First-principles data

Q: What does AM05 give for L12 HfIr3?
A: The average DOS within approximately ±0.2 eV of the Fermi level is 0.679 states/eV per atom and the average band velocity magnitude at E_F is 5.102 10⁵ m/s.

Task: estimate the DFT (r2SCAN) result for AlBN2 [P-4m2] (-1% biaxial strain in the (001) plane) (remark: without LO-TO splitting).
Answer: highest phonon wavenumber at q = 0 (without LO–TO splitting) 1104 1/cm

Task: estimate the DFT (r2SCAN) result for monoclinic Ga2S3 [Cc] (+1.2% biaxial strain in the (001) plane) (remark: without LO-TO splitting).
Answer: highest phonon wavenumber at q = 0 (without LO–TO splitting) 403 1/cm
In the lab, unstrained Ga2S3 (Cc) shows a highest zone-centre phonon of 407 cm⁻¹ (powder, Raman scattering).

Q: What does r2SCAN+SOC give for BeCuGaTe3 [#8]?
A: The V/N is 25.7 Å³ per atom.